Simulation summary

| crystal | space group | system | method | remark | result | expt. |
|---|---|---|---|---|---|---|
| cubic ordered In$_{0.5}$Al$_{0.5}$F$_3$ (3 3 1) surface | #225 | - | r2SCAN | - | surface energy 0.95 J/m² | - |
| orthorhombic MnAs$_2$ (0 1 1) surface | #58 | - | r2SCAN | - | work function 4.92 eV | - |
| triclinic Zr$_6$VBr$_{11}$ | #2 | - | r2SCAN+rVV10 | - | formation energy -1.28 eV per atom | - |
| orthorhombic YAu$_3$ (1 3 2) surface | #63 | - | r2SCAN | - | surface energy 1.06 J/m² | - |
| cubic La$_2$Re$_2$O | #227 | - | r2SCAN | - | formation energy -1.05 eV per atom | - |
| trigonal Li$_3$Zr$_6$O$_2$ | #164 | - | r2SCAN | - | volume 18.8 Å³ per atom | - |
| Rb3Ca2F7 | I4/mmm | - | r2SCAN+rVV10 | - | bulk modulus 48 GPa | - |
| orthorhombic BiRh$_3$Te$_2$ | #63 | - | r2SCAN+rVV10 | - | volume 20.0 Å³ per atom | - |
| hexagonal EuCuSb | #194 | - | r2SCAN+rVV10 | - | formation energy -0.84 eV per atom | - |
| trigonal Ca$_2$YAu$_2$O$_4$Cl | #164 | - | HSE06 | - | calculated least direct gap 3.80 eV; calculated band gap with spin-orbit coupling 3.46 eV | - |
| tetragonal Sr$_3$MnTi$_4$O$_{12}$ (1 1 0) surface | #137 | - | r2SCAN+U | - | surface energy 1.09 J/m² | - |
| rhombohedral MnGa$_{15}$As$_{15}$Se | #160 | - | r2SCAN | - | shear modulus 43 GPa; Young's modulus 108 GPa | - |
| CaZr20Nb6N27 | Fm-3m | - | r2SCAN | - | volume 11.8 Å³ per atom | - |
| Eu2RuH6 | Fm-3m | - | r2SCAN+rVV10 | - | shear modulus 34 GPa; Young's modulus 86 GPa | - |
| Mg3Ni2 | P-3m1 | - | r2SCAN | - | shear modulus 23 GPa; Young's modulus 63 GPa | - |
| trigonal CsTaWN$_4$ | #147 | - | HSE06 | - | calculated least direct gap 2.92 eV | - |
| Ag9Cu3V4O16 | P1 | (12-1) surface | r2SCAN | - | surface energy 0.44 J/m² | - |
| InGaO3 | Pnma | (001) surface | r2SCAN | - | surface energy 0.57 J/m² | - |
| GaVO4 | Cmcm | - | r2SCAN+U+rVV10 | - | density 4.52 g/cm³; energy above competing phases -15 meV/atom | - |
| ThNi3 | Pmma | (001) surface, no spin | r2SCAN+rVV10 | - | surface energy 1.67 J/m² | - |
| GaSnTaO6 | P42nm | - | r2SCAN0 | - | magnetic moment 0.00 μB per atom | - |
| Nb2N | P-3m1 | - | r2SCAN | - | formation energy -0.92 eV per atom | Nb2N (phase not stated): formation enthalpy -59.9 kcal/mol (298 K) |
| orthorhombic rubidium metasilicate | #64 | - | r2SCAN | - | volume 17.8 Å³ per atom | Rb2SiO3 (P21/c): volume 19.01 Å³/atom (diffraction) |
| RuPt | P4/nmm | (102) surface | r2SCAN | - | work function 5.33 eV | - |
| orthorhombic RhPtSb$_2$ | #58 | - | r2SCAN | - | volume 20.0 Å³ per atom | - |
| rhombohedral iridium(III) oxide | #167 | - | r2SCAN | - | bulk modulus 266 GPa | - |
| KTl3Cr2V2Cl10F2 | P1 | (310) surface | r2SCAN | perhaps lowered by a distortion | surface energy 0.27 J/m² | - |
| triclinic W$_4$O$_5$(PO$_4$)$_4$ | #1 | - | r2SCAN+U | - | formation energy -2.26 eV per atom | - |
| tetragonal Cd$_3$TeI$_4$ | #119 | - | r2SCAN+rVV10 | - | calculated least direct gap 2.11 eV | - |
| orthorhombic Sc$_5$Ni$_3$ (1 0 1) surface | #62 | - | r2SCAN | - | adsorption energy of whole CH4 in r2SCAN -0.21 eV | - |
| trigonal Hf$_5$Hg$_2$B$_8$ | #164 | - | r2SCAN | - | formation energy -0.87 eV per atom | - |
| trigonal TlGd$_2$CuO$_4$ | #164 | - | r2SCAN+U+rVV10 | - | formation energy -2.55 eV per atom | - |